First-principles data

## Hf2PtS6 [P-3m1]
MACE-MPA-0+D3(BJ) (machine-learned potential) results
volume: 20 Å^3/atom

## HfIrAuSn [I-4m2]
r²SCAN results
volume: 18 Å^3/atom

## ZnSiN2 [I-42d], -1% biaxial strain in the (001) plane
DD-r2SCANH results
computed bandgap: 5.3 eV

## LaRu2As2 [I4/mmm]
HSE06 results
computed bandgap: 0.0 eV
expt.: band gap = 0 eV (a metal, no gap)

## AgSbS [C2/m], at 1.5 GPa
PET-MAD-S 1.6+D3(BJ) (machine-learned potential) results
volume: 23 Å^3/atom

## hexagonal vanadium disilicide, +2% biaxial strain in the (11-20) plane
PBEsol results
volume: 13 Å^3/atom
expt.: unstrained VSi2 (P6422): volume = 12.82 Å³/atom (diffraction)

## wurtzite gallium(III) arsenide [P63mc], -0.5% biaxial strain in the (11-20) plane
PET-OMAD-S (machine-learned potential) results
mean κ_lat (T = 300 K): 27.85 W/mK
κph(300 K) perpendicular to the c axis: 28.14 W/mK
c-axis lattice thermal conductivity at 300 K: 27.27 W/mK
average κL at 300 K (isotopically pure): 28.27 W/mK
expt.: unstrained GaAs (F-43m): thermal conductivity = 0.46 W/(cm K) (300 K)

## CoAlGe [P4/nmm], +1% biaxial strain in the (110) plane
r2SCAN+SOC results
DOS near EF (about ±0.2 eV): 0.330 states/eV per atom
maximum site-projected spin moment: 0.660 Bohr magnetons
max. abs. orbital moment on a single atom: 0.025 Bohr magnetons

## Ca2MgSe3 [P-3m1]
PBE0-1/3 results
computed direct gap Eg,dir: 4.885 eV

## Pd4Te3Se5 [P3m1]
LDA results
E_form: -0.4 eV per atom

## lead(IV) oxide [C2/m]
N12 results
DOS near EF (about ±0.4 eV): 0.444 states/eV per atom

## Ni2PtAg3Bi6 [R-3]
PBEsol results
volume: 23 Å^3/atom

## L12 PtFe3 [Pm-3m]
WC results
DOS near EF (about ±0.4 eV): 1.183 states/eV per atom
spin polarisation near the Fermi level: -45.50 %
maximum site-projected spin moment: 2.676 Bohr magnetons
expt.: ordered moment = 2.7 μB (Cu3Au type, for Fe, 4.2 K, atomically ordered)

## KLi2CuO2 [I4/mmm]
HSE06 results
computed bandgap: 4.0 eV

## CsBaAs [P4/nmm]
LDA results
remark: doubtful: it includes the strain energy of another functional's geometry
E_form: -0.8 eV per atom

## BSi2P [I-42d]
PBEsol results
Hill shear modulus: 96.39 GPa
Hill Young's modulus EH: 229.5 GPa
elastic stiffness coefficient c11: 221.5 GPa
elastic stiffness coefficient c12: 75.52 GPa
elastic stiffness coefficient c13: 74.71 GPa

## Na2CdSnSe3S [P1]
PBEsol results
total (electronic + ionic) dielectric constant: 9

## A15 Mo3Al [Pm-3n]
r²SCAN results
highest Γ-point phonon frequency of the simulation cell: 352.7 cm^-1
Poisson's ratio (Hill): 0.270
aggregate compressional wave velocity VP: 6.891 km s⁻¹
isotropic aggregate VS: 3.866 km s⁻¹
θD^el: 517.4 K

## NbZn [P4/mmm]
WC results
DOS near EF (about ±0.2 eV): 0.471 states/eV per atom
average vF: 6.136 10⁵ m/s
isotropically averaged Drude plasma energy: 5.929 eV
in-plane Drude plasma frequency: 6.813 eV
ħω_p,c: 3.554 eV
direction-averaged ρλ: 9.494 10⁻¹⁶ Ω m²

## Ti3WC3N [R3m]
HSE06 results
DOS near EF (about ±0.2 eV): 0.284 states/eV per atom

## LiAuSi2 [P-6m2]
r²SCAN results
remark: doubtful
lowest zone-centre optic mode frequency (negative when imaginary): 65.22 cm^-1

## Sc3NiCu2 [P4/mmm]
r2SCAN+rVV10 results
volume: 16 Å^3/atom

## Zr6PtSb2 [P-62m], +2.4% biaxial strain in the (11-20) plane
r²SCAN results
volume: 23 Å^3/atom

## calcium monotelluride [P63/mmc], at 1.5 GPa, started as NiAs type
HSE06 results
computed bandgap: 2.3 eV
expt.: CaTe (Fm-3m) at ambient pressure: optical gap = 4.1 eV